| formula | space group | system | method | remark | calculated minimum direct band gap [eV] | measured |
|---|---|---|---|---|---|---|
| rhombohedral Li₂SbTaO₆ | R3, rhombohedral | - | PBEsol | - | 3.121 | - |
| wurtzite CdSe | - | - | HSE06@PBE | - | 1.534 | band gap = 1.74 eV (α, 298 K) |
| tetragonal ordered ZnS₀.₅Se₀.₅ | P4̄m2, tetragonal | (001) in-plane biaxial strain of +2.25%, no out-of-plane cell relaxation | HSE06@PBE | - | 2.498 | - |
| Li2O | Fm-3m | +1.2% biaxial strain in the (110) plane | GW (G₀W₀@PBE) | - | 7.673 | - |
| HfZr3O8 | P1 | -4.5% biaxial strain in the (001) plane | GW (G₀W₀@PBEsol) | - | 5.816 | - |
| tetragonal MgSn₅O₆ | P4mm, tetragonal | (001) in-plane biaxial strain of -0.75% | PBE+D3(BJ) | - | 1.532 | - |
| trigonal Sc₃YIn₂Al₃N₉ | P31m, trigonal | - | PBEsol | - | 1.918 | - |
| trigonal Ag₂CeAs₂ | P3̄m1, trigonal | - | TASK | - | 0.678 | - |
| trigonal TiO₂ | P3₁21, trigonal | +1% uniaxial deformation along [112̄0] | GFN1-xTB (tight binding) | - | 3.193 | unstrained TiO2 (anatase, I41/amd): smallest direct gap = 3.98 eV (experiment quoted from earlier work) |
| In2GaP3 | P3m1 | - | B3PW91 | - | 1.446 | - |
| trigonal In₂AlP₃ | P3m1, trigonal | +1.6% uniaxial deformation along [0001] | HSE06 | - | 1.770 | - |
| BaSnBr4 | P4/nmm | - | LDA | - | 2.561 | - |
| tetragonal CaHBr | P4/nmm, tetragonal | (001) in-plane biaxial strain of +2%, no out-of-plane cell relaxation | revPBE+D3(BJ) | doubtful: it relaxed to a cell whose proportions differ from the given one's by over 8% | 3.844 | - |
| 2H-SiC | P63mc | +2.25% shear strain between [1-100] and [0001] | PBEsol | - | 3.848 | unstrained SiC (3C, F-43m): smallest direct gap = 6.0 eV (298 K) |
| phenacite-type Ge₃N₄ | - | - | PBE0@PBE | - | 4.595 | - |
| hexagonal Ga₂AlN₃ | P6₃mc, hexagonal | - | PBE0@PBE | - | 4.503 | Ga2AlN3 (alloy, P63mc): band gap = 4.09 eV (film, photoluminescence peak) |